First-principles data

Compound  Symmetry  Case  Theory  Remark  Result  measured
WMo3C4  Pmm2  +0.8% (001) biaxial strain  r2SCAN  -  longest distance from C to its first shell of neighbours 2.215 Å; strain normal to the (001) plane -0.479 %  -
Ge3Si2C  Cm  -  AM05  doubtful: it includes the strain energy of another functional's geometry  formation energy 0.40 eV/atom  -
BaZr3O6  P4/mmm  -  PBEsol  -  volume 13.9 Å³/atom  -
GeSiO4  Cc  -2.4% biaxial strain in the (001) plane, other dimensions held  PET-MAD-S 1.6 (machine-learned potential)  -  energy relative to the unstrained cell 4.117 meV/atom; mean in-plane stress, positive in tension -1.820 GPa  -
CdZn5O6  Cm  +2.4% (100) biaxial strain  PET-OMAD-S (machine-learned potential)  -  energy relative to the unstrained cell 8.916 meV/atom; mean in-plane stress, positive in tension 4.750 GPa  -
ZrSSe  P-3m1  -  LDA  -  shear modulus (Hill average) 27.72 GPa; Young's modulus (Hill average) 67.45 GPa; elastic constant C11 128.8 GPa; elastic constant C12 24.61 GPa; elastic constant C13 10.82 GPa; elastic constant C33 49.01 GPa  -
C  Fd-3m  -  HSE06  -  calculated smallest direct gap 7.027 eV  smallest direct gap = 7.3 eV (diamond)
BaSrV4O8  P21  -  PBE+U  -  magnetic moment 0.57 μB/atom  -
Cu2MgSiO4  P-3m1  -  SevenNet-l3i5 (machine-learned potential)  -  formation energy -1.39 eV/atom  -
ZrSi  P63/mmc  -  vdW-DF-cx  -  volume 24.2 Å³/atom  ZrSi (Cmcm): volume = 17.49 Å³/atom (diffraction)
SrSnO2  P4mm  -  PBE+D3(BJ)  -  density 5.881 g/cm³; mean distance to the nearest neighbour 2.288 Å; lattice constant a 4.196 Å; lattice constant c 3.823 Å; mean distance from the Sr site to its 4 nearest neighbours 2.499 Å  -
Cs2LiInCl6  R-3m  -  PBEsol  -  electron effective mass 0.72 m_e  -